Calculated properties

[SevenNet-0 (machine-learned potential)] Cd2Ag4SiGeS8 in Pm, No. 6, -1% (001) biaxial strain: cell volume per atom = 23.2 A^3/atom
[DFT (PBEsol)] Co3Si in P63/mmc, No. 194: cell volume per atom = 10.3 A^3/atom
[SOGGA11] Ga3Co4Mn in P4/mmm, No. 123: cell volume per atom = 12.5 A^3/atom
[r2SCAN meta-GGA] Cs2Te5 in C2/m, No. 12: cell volume per atom = 43.7 A^3/atom
[r2SCAN meta-GGA] SbGaO3 in R3m, No. 160: cell volume per atom = 12.7 A^3/atom
[HSE06+D3] ordered GaTe0.5Se0.5 in P3m1, No. 156, P3m1 chemical order, 0% hetero-pairs: cell volume per atom = 27.8 A^3/atom
[MACE-MPA-0 (machine-learned potential)] TiCuAgF8 in P3m1: cell volume per atom = 13.6 A^3/atom
[DFT (PBEsol)] InPt2Ca2 in Immm, No. 71: cell volume per atom = 22.0 A^3/atom
[HSE06 hybrid DFT] ZnHgPb2S4 in R3m, No. 160: cell volume per atom = 28.5 A^3/atom
[EAM (force field)] Fe3Ta2Zr in P4/mmm, No. 123, -1.2% (001) biaxial strain: cell volume per atom = 14.4 A^3/atom
[DFT (PBEsol)] Al3CuCo3 in R3m, No. 160, -1.5% [0001] uniaxial strain (remark: doubtful): cell volume per atom = 12.2 A^3/atom
[HSE06 hybrid DFT] AgK2 in P6/mmm, No. 191: cell volume per atom = 41.4 A^3/atom
[PET-OMat-S (machine-learned potential)] Ti4GeN2 in Cmcm, No. 63, +3% [100] uniaxial strain: cell volume per atom = 12.6 A^3/atom
[GFN1-xTB (tight binding)] WS2 in P-6m2, No. 187, 4.5 GPa: cell volume per atom = 17.3 A^3/atom; vs experimental value: WS2 (R3m) at ambient pressure: volume 17.74 Å³/atom (diffraction)
[DFT (PBEsol)] AlInSbAs in P3m1, No. 156: cell volume per atom = 28.7 A^3/atom
[DFT (PBEsol)] Sn4AuAgLa4 in Cm, No. 8: cell volume per atom = 27.3 A^3/atom